Computed values

Within GGA-PBE, normal spinel Al₂MgO₄ is found to have a calculated band gap of 5.12 eV. Within HSE06 hybrid DFT, beta-Na₃PS₄ is found to have a calculated band gap of 3.33 eV. When Na3PS4 (P-421c) is measured, the band gap is 4.05 eV (powder, UV-vis diffuse reflectance).